Computed values

With PBE+U, we obtain for triclinic RbK3VO4 (space group No. 2) a magnetic moment per atom of 0.11 μ_B/atom. With PBE, we obtain for LuCr2Fe10 (space group Immm) a V/N of 12.4 Å^3/atom. With PBEsol, we obtain for tetragonal HfZrO4 (hafnium zirconate) (space group No. 115) (shear strain of +4.5% between the [001] and [110] directions) (remark: without LO-TO splitting) a highest Γ-point phonon frequency of 658 cm⁻¹. With PBE, we obtain for CsLuS2O8 (space group C2/m) (+1% biaxial strain in the (100) plane) a lattice constant a of 9.344 Å, a b of 5.471 Å, a lattice parameter c of 8.896 Å, a mass per unit volume of 3.651 g/cm³, a mean nearest-neighbour (NN) spacing of 1.693 Å and a shortest center-to-vertex distance in the Cs coordination polyhedron of 3.340 Å. With SevenNet-0 (machine-learned potential), we obtain for orthorhombic HfZrNbN3 (space group No. 44) (under biaxial strain of +2.25% in the (100) plane) an energy relative to the unstrained structure of 13.24 meV per atom and a mean in-plane stress σ∥ (positive = tensile) of 8.010 GPa. Calculations on cubic RbCl (rubidium chloride) (space group No. 221) with PBE yield an effective mass of electrons of 0.37 m₀. When RbCl (Fm-3m) is measured, the electron mass is 1 m_e (polaron mass, low magnetic field, approximate, cyclotron resonance). Calculations on tetragonal InAl2P3 (space group No. 119) with PBEsol yield a mass per unit volume of 3.296 g/cm³, a mean nearest-neighbour (NN) spacing of 2.401 Å, a lattice constant a of 3.963 Å, a lattice parameter c of 16.79 Å and a P-site bond length averaged over the 4 nearest neighbours of 2.427 Å. Calculations on orthorhombic SrPbZr2O6 (space group No. 25) (at 7.5 GPa) with PBE yield a lattice constant a of 4.098 Å, a b of 8.222 Å, a lattice parameter c of 4.174 Å, a mass per unit volume of 6.770 g/cm³, a mean nearest-neighbour (NN) spacing of 2.145 Å and a shortest center-to-vertex distance in the Sr coordination polyhedron of 2.697 Å. Calculations on monoclinic SnGeSe4 (space group No. 10) (under biaxial strain of -3% in the (100) plane) with LDA yield a V/N of 22.6 Å^3/atom. Calculations on a free-standing 2D crystal of In2GaAl3S9 (constrained to the In2GaSb3S9 lattice) with PBEsol (remark: doubtful) yield an ionisation energy of 6.76 eV. With PBEsol, we obtain for InBiGaAlSb4 (space group C2) a V/N of 33.6 Å^3/atom. Calculations on tetragonal Ba2SnZrO6 (space group No. 123) with PBEsol yield a calculated E_gap of 2.35 eV. Experimentally, BaZr0.5Sn0.5O3 (alloy, Pm-3m) has a band gap of 4.2 eV (UV-vis diffuse reflectance at room temperature). With MACE-MPA-0 (machine-learned potential), we obtain for tetragonal Ba2ZrTaO6 (space group No. 123) an E_f of -3.19 eV/atom. Calculations on tetragonal KGdRu2S6 (space group No. 123) with PBEsol+U (remark: doubtful) yield a DOS within ~0.2 eV of EF of 0.918 states/eV per atom and a spin polarization near the Fermi level of -4.73 %. With PBE, we obtain for MgGeN2 (space group P3m1) a V/N of 12.3 Å^3/atom. Calculations on tetragonal HfSnSi2O8 (space group No. 119) (shear strain of +4.5% between the [100] and [001] directions) with PBE (remark: without LO-TO splitting) yield a highest Γ-point phonon frequency of 983 cm⁻¹. With revPBE, we obtain for orthorhombic KLuZr2O6 (space group No. 25) a calculated minimum direct band gap of 4.129 eV. With PET-MAD-S 1.6 (machine-learned potential), we obtain for breithauptite (nickel monoantimonide) (space group No. 194) (under biaxial strain of +1% in the (0001) plane) a wavenumber of the lowest-lying optical phonon at the Brillouin zone centre (negative if imaginary) of 122.3 cm⁻¹. With HSE06@PBE, we obtain for InTe (space group C2/m) (-3% biaxial strain in the (001) plane) (remark: doubtful: the step to a band edge, which was taken from another method's bands, may not hold here) a calculated minimum direct band gap of 0.753 eV. As measured, unstrained InTe (I4/mcm) has a band gap of 0.22 eV (polycrystal, optical absorption). Calculations on trigonal Ir2AgCuAl12 (space group No. 156) (at 10 GPa) with PBEsol yield a DOS within ~0.4 eV of EF of 0.366 states/eV per atom. With r²SCAN+D4, we obtain for hexagonal CuSe (cupric selenide) (space group No. 186) (remark: doubtful: it includes the strain energy of another functional's geometry) an E_f of -0.16 eV/atom. Experimentally, CuSe (P63/mmc) has a formation enthalpy of -39.6 kJ/mol (at 298 K, by calorimetry). Calculations on monoclinic Sn2GeSiO8 (space group No. 6) with SevenNet-l3i5 (machine-learned potential) yield a V/N of 10.7 Å^3/atom. With PBEsol, we obtain for cubic HfSiO4 (hafnium(IV) silicate) (space group No. 216) (under biaxial strain of -1.6% in the (001) plane) a V/N of 22.9 Å^3/atom. In experiments on unstrained HfSiO4 (I41/amd), the volume is 10.73 Å³/atom (diffraction). Calculations on trigonal AuCu5Sn6 (space group No. 164) (uniaxially strained by +1.5% along [0001], zero transverse strain) with AM05 yield a DOS within ~0.4 eV of EF of 0.324 states/eV per atom, an energy relative to the unstrained structure of 2.267 meV per atom and a uniaxial tensile stress (negative in compression) of 2.347 GPa.